DFT results

With PBE, we obtain for rhombohedral TaNb$_3$Co$_8$ [R3m, no. 160] (+1.6% uniaxial strain along [0001]) a DOS within ~0.4 eV of E$_F$ of 1.569 states/eV per atom, a near-E$_F$ spin polarization of -6.46 %, a largest atomic spin magnetic moment of 0.290 μB, a ΔE vs. the undeformed cell of 3.074 meV atom⁻¹ and a stress along the uniaxial loading direction (positive for tension) of 5.071 GPa. Calculations on monoclinic La$_3$YO$_6$ [Cm, no. 8] (+1% biaxial strain in the (001) plane) with PBEsol yield a volume of 16 Å3/atom. Calculations on hexagonal KGaGeO$_4$ [P6$_3$, no. 173] (on the lattice of KGaSiO4) with PBEsol yield a lowest zone-center optical phonon frequency (negative if imaginary) of -101.3 1/cm, a mean clamped-ion dielectric constant of 2.952, a long-wavelength index of refraction (isotropic average) of 1.718 and a linear birefringence (e-ray index minus o-ray index) of -0.039. With PBE+D3(BJ), we obtain for WMoTe4 [P21/m] a cell parameter a of 6.302 Å, a b-axis length of 3.481 Å, a unit cell dimension c of 13.40 Å, a density ρ of 8.948 g/cm3, a nearest-neighbor distance averaged over all atoms of 2.738 Å and an angle β between the conventional lattice vectors a and c of 93.96 degrees. Calculations on In3Ga2AlSb6 [Cm] (-0.75% biaxial strain in the (001) plane) with PBEsol yield a volume of 31 Å3/atom. Calculations on orthorhombic Na$_2$GeO$_3$ [Cmc2$_1$, no. 36] with LDA yield a calculated band gap of 3.0 eV. With GFN1-xTB (tight binding), we obtain for orthorhombic PbGe$_7$ [Pmm2, no. 25] (+1.5% shear strain between [100] and [010]) a DOS within ~0.2 eV of E$_F$ of 0.051 states/eV per atom, a ΔE vs. the undeformed cell of 0.400 meV atom⁻¹ and a tangential stress of 0.324 GPa. With PBEsol, we obtain for calcite-type MgCO$_3$ a cell parameter a of 4.648 Å, a unit cell dimension c of 14.88 Å, a density ρ of 3.016 g/cm3 and a nearest-neighbor distance averaged over all atoms of 1.454 Å. As measured, MgCO3 (R-3c) has a = 4.633, c = 15.016 Å (diffraction) and a density of 3 g/cm³ (magnesite, specific gravity). With PBE, we obtain for tetragonal SnCdSe$_2$ [P4/mmm, no. 123] (-1.2% uniaxial strain along [001]) a volume of 25 Å3/atom. With LDA, we obtain for cuprite Cu$_2$O a calculated smallest direct gap of 0.460 eV. In experiments on it, the band gap is 2.17 eV (cuprite). With r²SCAN, we obtain for ZrTiO4 [Pmma] (-4.5% biaxial strain in the (001) plane, other dimensions held) a lowest zone-center optical phonon frequency (negative if imaginary) of -178.5 1/cm, a mean clamped-ion dielectric constant of 4.942 and a long-wavelength index of refraction (isotropic average) of 2.223. As measured, ZrTiO4 (Pbcn) has a refractive index of 2.2 (film, at 500 nm). Calculations on rhombohedral NaYbS$_2$ [R$\bar{3}$m, no. 166] (+2% uniaxial strain along [0001], other dimensions held) with PBEsol (remark: 4f levels left out) yield a ΔE vs. the undeformed cell of 1.705 meV atom⁻¹ and a stress along the uniaxial loading direction (positive for tension) of 1.450 GPa. Calculations on Cs3YBr6 [Fm-3m] (at 6 GPa) with PBEsol yield a calculated band gap of 4.2 eV. With MACE-MPA-0 (machine-learned potential), we obtain for tetragonal Fe$_2$Ni [I4/mmm, no. 139] (started as Fmmm) a formation energy of 0.0 eV atom⁻¹. Calculations on monoclinic VW$_3$MoC$_4$N [Cm, no. 8] with PBEsol yield a DOS within ~0.2 eV of E$_F$ of 0.169 states/eV per atom. Calculations on hexagonal VNbC$_2$ [P$\bar{6}$m2, no. 187] with WC yield a net magnetization of 0.1 μB per atom. Calculations on hexagonal Y$_4$As$_2$S$_3$ [P$\bar{6}$m2, no. 187] with PBEsol (remark: without LO-TO splitting) yield a top zone-centre optical mode of 369 1/cm. Calculations on trigonal CuHfN$_2$ [P3m1, no. 156] (-4.5% uniaxial strain along [0001]) with PBE yield a cell parameter a of 3.290 Å, a unit cell dimension c of 4.967 Å, a density ρ of 9.635 g/cm3, a nearest-neighbor distance averaged over all atoms of 1.995 Å, a shortest Cu–X distance (X in the first shell) of 1.891 Å and a longest center-to-vertex distance in the Cu coordination polyhedron of 2.083 Å. Calculations on orthorhombic ZrSiO$_4$ [Cmmm, no. 65] with PW91 yield a volume of 11 Å3/atom. Experiment gives ZrSiO4 (I41/amd) a volume of 10.97 Å³/atom (diffraction). With PBEsol, we obtain for ZnSiO3 [Imm2] a cell parameter a of 2.751 Å, a b-axis length of 10.86 Å, a unit cell dimension c of 5.868 Å, a density ρ of 5.358 g/cm3, a nearest-neighbor distance averaged over all atoms of 1.832 Å and a shortest O–X distance (X in the first shell) of 1.776 Å. When ZnSiO3 (ilmenite, R-3) is measured, the density is 5.253 g/cm³ (X-ray density, powder X-ray diffraction). Calculations on Zr2CN [P4/mmm] with SevenNet-l3i5 (machine-learned potential) yield a ΔE relative to the Pmmn configuration of 11.77 meV atom⁻¹. With MACE-MPA-0 (machine-learned potential), we obtain for Pb2BiNbO6 [Amm2] (-1% biaxial strain in the (010) plane) a ΔE vs. the undeformed cell of 0.937 meV atom⁻¹ and an average in-plane normal stress (+ tensile, − compressive) of -0.867 GPa. Calculations on C2SiN4 [Cc] with PBE (remark: doubtful) yield a formation energy of 0.3 eV atom⁻¹. With rev-vdW-DF2, we obtain for rhombohedral Ge$_2$BiSb$_3$Se$_8$ [R3m, no. 160] a volume of 26 Å3/atom.